At the r2SCAN+rVV10 level, Li₂RuBr₆ (R3̄) shows a theoretical VBM–CBM gap of 0.00 eV.

At the HSE06 level, MnPtNi₂N (P4/mmm) (UUD spin structure) shows a theoretical VBM–CBM gap of 0.00 eV.

At the GW (G₀W₀@r2SCAN) level, La₃CuO₆ (P2/m) shows a theoretical VBM–CBM gap of 2.44 eV.

According to TM, Ti3W5 (Im-3m) has a theoretical VBM–CBM gap of 0.00 eV.

According to HSE06, Hf₃Ru₄Zn (R3̄m) (+3% biaxial strain parallel to (0001), zero out-of-plane strain) has a theoretical VBM–CBM gap of 0.00 eV.

At the HSEsol level, GaSF (Amm2) shows a theoretical VBM–CBM gap of 3.30 eV.

At the HSE06 level, Sc₄FeSeS₂ (P2/m) shows a theoretical VBM–CBM gap of 0.00 eV.

At the HSE06 level, Al₈PAs₅Sb₂ (R3m) ((112̄0) in-plane biaxial strain of +1%) shows a theoretical VBM–CBM gap of 1.06 eV.

At the r2SCAN-L level, RhPdAs (P6̄2m) (+2% strain applied along the [0001] axis) shows a theoretical VBM–CBM gap of 0.00 eV.

At the optPBE-vdW level, Ru₃Ga₂B₂ (Cmmm) (+1.2% strain applied along the [001] axis) shows a theoretical VBM–CBM gap of 0.00 eV.

According to HSE06, RbK₂Cu₃P₂ (R3̄m) (+2.25% strain applied along the [112̄0] axis) has a theoretical VBM–CBM gap of 2.04 eV.

At the HSE06+D3(BJ) level, Se₃Te₂ (Cc) shows a theoretical VBM–CBM gap of 1.40 eV. When Te0.4Se0.6 (alloy, P3121) is measured, the band gap is 1.25 eV (film, transmittance and reflectance).